How well do first-principles methods describe Rb5Tl3O (Cmcm)?

Volume. Calculations give 37.84 Å³/atom with r2SCAN. Experiment gives 36.78 Å³/atom (273 K, diffraction).